DFT results

According to r²SCAN, TiHfPb₂O₆ in P4/mmm, no. 123 (under 3 GPa pressure) has a computed smallest direct gap of 1.992 eV.

At the GGA-PBEsol level, ZrPbO₃ in Amm2, no. 38 (+2% uniaxial deformation along [010]) shows a computed smallest direct gap of 2.813 eV.

According to GGA-PBE, cubic Cs₃Sb (uniaxial strain ∥ [110]: +2.4%, transverse dimensions constant) has a computed smallest direct gap of 1.176 eV. In experiments on unstrained Cs3Sb (alloy, Fd-3m), the band gap is 1.6 eV (300 K).

At the HSE level, cubic TiCaO₃ shows a computed smallest direct gap of 3.821 eV. Experimentally, TiCaO3 (orthorhombic perovskite, Pnma) has a smallest direct gap of 3.5 eV (Gamma-Gamma, approximate).

At the GGA-PBE level, vacancy-ordered double perovskite SnRb₂Br₆ in Fm-3m, no. 225 (+0.5% equibiaxial strain in (110)) shows a computed smallest direct gap of 1.313 eV.

According to HSE06@PBE, 2D layered Cs₃Sb₂I₉ (+1.6% equibiaxial strain in (0001)) has a computed smallest direct gap of 2.032 eV.

According to WC, LaCuOS in P4/nmm (-3% uniaxial strain along [110]) has a computed smallest direct gap of 1.578 eV. Experiment gives unstrained LaCuOS (P4/nmm) a band gap of 3.1 eV.

According to WC, a freestanding sheet of Pt₃SSe₅ has a computed smallest direct gap of 1.536 eV.

According to SCAN, TiSiC₂ in P6₃mc, no. 186 has a computed smallest direct gap of 1.222 eV.

At the revPBE level, PtMgSr₃O₆ in R-3c, no. 167 shows a computed smallest direct gap of 2.872 eV.

At the PBEsol0 level, KSbN₂O₈ in R-3, no. 148 shows a computed smallest direct gap of 4.641 eV.

According to r²SCAN, HfZnCu₂Se₄ in I-42m, no. 121 (under 4 GPa pressure) has a computed smallest direct gap of 1.254 eV.

At the HSE06@PBE level, ZrPtS4 in P2/m shows a computed smallest direct gap of 1.683 eV.

At the HSE06@PBE level, WPb₂O₅ in C2/m, no. 12 shows a computed smallest direct gap of 4.352 eV. Experiment gives WPb2O5 (C2/c) a band gap of 3.4 eV (powder, UV/Vis reflectance edge).

At the PBE0@PBE level, beta-Ga2O3 in C2/m (+4.5% biaxial strain in the (001) plane) shows a computed smallest direct gap of 3.922 eV. In the lab, unstrained Ga2O3 (β, monoclinic, C2/m) shows a smallest direct gap of 4.76 eV.

At the RPBE level, WMoO6 in P4mm shows a computed smallest direct gap of 0.288 eV.

At the r²SCAN level, a freestanding sheet of ZrHfSe₂Te₂ (remark: doubtful: the gap is so narrow that the bands may be crossed or inverted) shows a computed smallest direct gap of 0.083 eV.

At the HSE06@PBE level, rock-salt BaSe (under 2 GPa pressure) shows a computed smallest direct gap of 2.822 eV. As measured, BaSe (NaCl structure, Fm-3m) at ambient pressure has a smallest direct gap of 3.66 eV (2 K, at X).

At the LDA level, a freestanding sheet of SbNbC₂ (-1.2% in-plane uniaxial strain perpendicular to the shortest lattice vector) shows a computed smallest direct gap of 1.617 eV.

According to B3LYP, ZrMgO₃ in P4mm, no. 99 has a computed smallest direct gap of 4.656 eV.

According to GW (G0W0 from LDA), MgO in Fm-3m, no. 225 has a computed smallest direct gap of 7.151 eV. When it is measured, the band gap is 8.0 eV (NaCl type).

According to rSCAN, C in Ia-3, no. 206 has a computed smallest direct gap of 2.470 eV. Experimentally, C (diamond) has a smallest direct gap of 7.3 eV (E0' transition).

According to GGA-PBE, Y₂C₂N₄O in C2/c, no. 15 (-0.5% equibiaxial strain in (001)) has a computed smallest direct gap of 3.628 eV.

According to AM05, Na3VAs2Cl2 in Fmm2 (at 0.5 GPa) has a computed smallest direct gap of 0.333 eV.

At the GW (G0W0 from PBEsol) level, ZnS in F-43m (on the lattice of ZnSe) shows a computed smallest direct gap of 2.565 eV. Experimentally, unstrained ZnS (β, F-43m) has a band gap of 3.6 eV (0 K).

According to HSE, Mg3As2 in Pn-3m (on the lattice of Mg3P2) has a computed smallest direct gap of 1.614 eV. In the lab, unstrained Mg3As2 (cubic, Ia-3) shows a band gap of 2.6 eV.

According to GW (G0W0 from PBE), cubic BaTiO3 in Pm-3m (+2% biaxial strain in the (001) plane, other dimensions held) has a computed smallest direct gap of 2.974 eV. Measurements on unstrained BaTiO3 (Pm-3m) find a band gap of 3.41 eV (thermal gap from high-temperature equilibrium conductivity (above 600 C), conductivity minimum vs PO2).

At the LDA level, AuCu5I6 in P3m1 shows a computed smallest direct gap of 1.054 eV.

According to LDA, SnTe in Pnma, no. 62 (remark: doubtful) has a computed smallest direct gap of 0.539 eV. Measurements on SnTe (rock-salt, Fm-3m) find a band gap of 0.3 eV (0 K, direct).

At the B3LYP level, wurtzite InSb in P6₃mc, no. 186 shows a computed smallest direct gap of 0.405 eV. Measurements on InSb (F-43m) find a band gap of 0.16 eV.

At the HSE06@PBE level, Ge4SSe3 in Pmc21 (-1% uniaxial strain along [100]) shows a computed smallest direct gap of 1.472 eV.

At the BLYP level, TiCs₃F₇ in P4/mbm, no. 127 shows a computed smallest direct gap of 3.054 eV.